When AlInPSb (R3m) is calculated with PBEsol, the calculated energy gap is 0.00 eV.
When PbCu$_{2}$O$_{2}$ (C2/c) (+2.25% shear strain between [001] and [010]) is calculated with PW91, the calculated E$_{g}$^dir is 0.764 eV. Measurements on unstrained PbCu2O2 (C2/c) find a band gap of 1.7 eV (powder, optical measurement).
We ran r²SCAN0 on TiZrSr$_{2}$O$_{6}$ (Fm-3m) and found that its calculated energy gap is 5.02 eV.
When SbBN$_{2}$ (R3m) (-2.4% biaxial strain in the (0001) plane) is calculated with PET-OMAD-S (machine-learned potential), the mean atomic volume is 10.1 Å³/atom.
We ran Stillinger-Weber (force field) on ZnHgS$_{2}$ (P3m1) (-0.8% uniaxial strain along [0001]) and found that its E$_{strained}$ − E$_{unstrained}$ is 0.411 meV atom⁻¹ and its stress along the uniaxial loading direction (positive for tension) is -0.723 GPa.
When Zn$_{2}$CdMgO$_{4}$ (Pm) (+1% uniaxial strain along [001]) is calculated with LDA, the mean atomic volume is 12.5 Å³/atom.
We ran PBE on HfMgSi$_{2}$O$_{7}$ (C2) (+3% uniaxial strain along [010]) (remark: doubtful) and found that its orientationally averaged effective hole mass (harmonic average) is 2.706 m₀.
When Al$_{4}$Ga$_{4}$P$_{7}$Sb (Pm) is calculated with PBE (remark: doubtful), the average electron effective mass is 0.32 m₀.
When GeSi2 (P-3m1) is calculated with PBEsol, the VRH shear modulus G is 58.90 GPa, the Young's modulus E in the Hill approximation is 143.7 GPa, the single-crystal elastic constant C11 is 172.2 GPa, the single-crystal elastic constant C12 is 47.15 GPa and the single-crystal elastic constant C13 is 37.66 GPa.
We ran PET-OMAD-S+D3(BJ) (machine-learned potential) on Ga$_{3}$InS$_{4}$ (P3m1) and found that its VRH shear modulus G is 22.23 GPa, its Young's modulus E in the Hill approximation is 55.95 GPa, its single-crystal elastic constant C11 is 106.7 GPa, its single-crystal elastic constant C12 is 33.07 GPa, its single-crystal elastic constant C13 is 15.78 GPa and its single-crystal elastic constant C33 is 43.94 GPa.
We ran r2SCAN on Al$_{2}$Ga$_{2}$PAs$_{3}$ (P-4m2) (+1% biaxial strain in the (001) plane, other dimensions held) and found that its orientationally averaged effective hole mass (harmonic average) is 0.215 m₀, its E$_{strained}$ − E$_{unstrained}$ is 2.568 meV atom⁻¹ and its half-trace of the in-plane stress tensor (compression negative) is 1.757 GPa.
We ran PET-OMAD-S (machine-learned potential) on GaIn$_{2}$PAs$_{2}$ (P3m1) and found that its VRH shear modulus G is 28.06 GPa, its Young's modulus E in the Hill approximation is 72.70 GPa, its single-crystal elastic constant C11 is 100.3 GPa, its single-crystal elastic constant C12 is 39.87 GPa, its single-crystal elastic constant C13 is 34.01 GPa and its single-crystal elastic constant C33 is 117.7 GPa.
When Sn$_{4}$S$_{2}$SeTe (Pm) is calculated with rev-vdW-DF2, the lattice parameter a is 4.600 Å, the b lattice parameter is 4.161 Å, the unit cell dimension c is 11.60 Å, the mass density is 5.575 g/cm^3, the mean nearest-neighbor separation is 2.710 Å and the lattice parameter β (conventional cell) is 90.50 degrees.
We ran SevenNet-l3i5 (machine-learned potential) on TaAlO$_{4}$ (Cmc2$_{1}$) and found that its mean atomic volume is 11.7 Å³/atom. As measured, TaAlO4 (C2/m) has a volume of 11.73 Å³/atom (diffraction).
When antiperovskite PbSr$_{3}$O (Pm-3m) is calculated with MACE-MPA-0 (machine-learned potential), the heat of formation is -1.52 eV per atom.
We ran PET-MAD-S 1.6 (machine-learned potential) on Hf2ZrTiN4 (Pmm2) (+2% biaxial strain in the (001) plane, other dimensions held) and found that its E$_{strained}$ − E$_{unstrained}$ is 14.36 meV atom⁻¹ and its half-trace of the in-plane stress tensor (compression negative) is 9.704 GPa.
We ran optB88-vdW on NbTaO$_{5}$ (Pmn2$_{1}$) (+1.5% biaxial strain in the (001) plane) and found that its calculated E$_{g}$^dir is 2.974 eV.
We ran HSE06@PBE on SrAl2HfO6 (R32) and found that its calculated energy gap is 5.65 eV.
When Sn$_{2}$CuAg$_{5}$ (Pmm2) (-1.5% uniaxial strain along [100]) is calculated with PBEsol, the mean density of states in a window of roughly ±0.2 eV centred on E$_{F}$ is 0.281 states/eV per atom and the stress along the uniaxial loading direction (positive for tension) is -1.513 GPa.
When Hf$_{2}$ZnCdO$_{6}$ (R3) is calculated with MACE-MPA-0 (machine-learned potential), the incompressibility is 142 GPa.
We ran rev-vdW-DF2 on WMoS2Te2 (P3m1) (at 2 GPa) and found that its lattice parameter a is 3.325 Å, its unit cell dimension c is 12.93 Å, its mass density is 8.035 g/cm^3, its mean nearest-neighbor separation is 2.523 Å, its minimum distance from W to its nearest neighbors is 2.431 Å and its longest W bond length in the first coordination shell is 2.716 Å.
We ran PBEsol on BaSnO2Se (P4/mmm) and found that its calculated energy gap is 0.00 eV.
We ran HSE06@PBE on SiTeO$_{4}$ (Cmmm) and found that its calculated E$_{g}$^dir is 1.725 eV.
When TiW$_{2}$ (I4/mmm) is calculated with PBE, the calculated energy gap is 0.00 eV.
We ran r2SCAN on α-cristobalite SiO$_{2}$ (P4$_{1}$2$_{1}$2) (remark: doubtful: it includes the strain energy of another functional's geometry) and found that its heat of formation is -3.05 eV per atom. When it is measured, the formation enthalpy is -909 kJ/mol (α-cristobalite, 298 K).
When In$_{2}$KCSb (P4mm) is calculated with TPSS (remark: doubtful), the mean density of states in a window of roughly ±0.2 eV centred on E$_{F}$ is 0.293 states/eV per atom.
When Y2InN3 (P-3m1) (+1% uniaxial strain along [0001]) is calculated with LDA, the mean atomic volume is 13.5 Å³/atom.
We ran PET-OMat-S (machine-learned potential) on Mg$_{2}$GeSiN$_{4}$ (Pc) (+1.5% uniaxial strain along [100]) and found that its E$_{strained}$ − E$_{unstrained}$ is 2.074 meV atom⁻¹ and its stress along the uniaxial loading direction (positive for tension) is 3.921 GPa.
When GaAlAs$_{2}$ (F-43m) is calculated with GFN1-xTB (tight binding), the mean atomic volume is 22.8 Å³/atom.
We ran PBE on CrNbSi (P-62m) (-0.8% uniaxial strain along [11-20]) and found that its average transverse strain is 0.253 %.
When Ag2SiTeO6 (R3) (+2.4% biaxial strain in the (0001) plane) is calculated with HSE06@PBE (remark: doubtful: the step to a band edge, which was taken from another method's bands, may not hold here), the calculated E$_{g}$^dir is 1.855 eV.
When SnGe (P6$_{3}$/mmc) is calculated with r2SCAN, the mean atomic volume is 24.2 Å³/atom.